[DFT-PBE] FeCo9 (space group Amm2): E_form = 0.02 eV/atom
[DFT-PBEsol] trigonal TiCrSb₂ (space group P3̄m1): E_form = -0.19 eV/atom
[DFT (LDA)] tetragonal SiO₂ (space group I4₁/amd): E_form = -3.06 eV/atom [observed: SiO2 (α-quartz): formation enthalpy -910.7 kJ/mol (298 K, assessed for consistency with phase equilibria)]
[PET-OMat-S (machine-learned potential)] hexagonal NbWB₄ (space group P6̄m2): E_form = -0.45 eV/atom
[PBE+D3(BJ)] BiNbC2 (space group P63mc): E_form = 0.77 eV/atom
[r2SCAN+D3(BJ)] BiScAl2O6 (space group P21/c) (remark: doubtful: it includes the strain energy of another functional's geometry): E_form = -2.74 eV/atom
[LAK] rhombohedral Ir₆GeAs (space group R3̄m) (remark: doubtful: it includes the strain energy of another functional's geometry): E_form = 0.32 eV/atom
[DFT (LDA)] rhombohedral Ga₂PI (space group R3m) (remark: doubtful: it includes the strain energy of another functional's geometry): E_form = -0.20 eV/atom
[PET-OMAD-S (machine-learned potential)] rhombohedral In₃Ga₄N₂As₅ (space group R3m): E_form = -0.06 eV/atom
[PET-OMAD-S+D3(BJ) (machine-learned potential)] tetragonal In₅P₄As (space group I4̄): E_form = -0.15 eV/atom
[DFT-r2SCAN] Sn2ZnO3 (space group C2/m): E_form = -1.37 eV/atom
[r2SCAN+D3(BJ)] tetragonal GeS₂ (space group I4̄2d) (remark: doubtful: it includes the strain energy of another functional's geometry): E_form = -0.46 eV/atom [observed: GeS2 (P21/c): formation enthalpy -125 kJ/mol (at 298 K, by fluorine bomb calorimetry)]
[DFT-PBEsol] tetragonal Ba₃HfPb₂O₉ (space group P4/mmm) (remark: doubtful: it includes the strain energy of another functional's geometry): E_form = -2.37 eV/atom
[DFT-PBE] trigonal Mo₂Nb₄C₃N₃ (space group P3m1): E_form = -0.65 eV/atom
[DFT-PBEsol] BaBi3 (space group Pm-3m): E_form = -0.54 eV/atom
[DFT-PBEsol] cubic GeTi₂SnO₆ (space group Fm3̄m): E_form = -2.18 eV/atom
[SevenNet-0 (machine-learned potential)] hexagonal Li₂TaNbP₂F₂ (space group P6̄m2): E_form = -1.25 eV/atom
[DFT-r2SCAN] Sr2InTaO6 (space group P21/c): E_form = -3.01 eV/atom
[MACE-MPA-0 (machine-learned potential)] monoclinic NaCr₂S₄ (space group P2/m): E_form = -0.78 eV/atom
[MACE-MPA-0 (machine-learned potential)] tetragonal Sr₂TiIrS₆ (space group I4/m): E_form = -1.16 eV/atom
[PET-OMAD-S (machine-learned potential)] trigonal Ta₂WSi₃C₆ (space group P3m1): E_form = 0.12 eV/atom
[DFT-PBE] rhombohedral PbZnSeTe (space group R3m): E_form = -0.40 eV/atom
[rev-vdW-DF2] rhombohedral SrMgI₄ (space group R3̄m): E_form = -1.48 eV/atom
[DFT-r2SCAN] rhombohedral Mg₃ZnO₄ (space group R3̄m) (remark: doubtful: it includes the strain energy of another functional's geometry): E_form = -2.67 eV/atom